rev-vdW-DF2 run on NiWO4 in Cmmm, spins ferromagnetic finished: D(E) averaged from about 0.4 eV below to about 0.4 eV above EF = 0.313 states/eV per atom, spin polarisation of the electronic states near the Fermi level = 5.42 %, maximum spin magnetic moment on a single atom = 1.176 μ_B [experiment: NiWO4 (P2/c): ordered moment = 2.25 μB (for Ni, by neutron diffraction, on a single crystal)]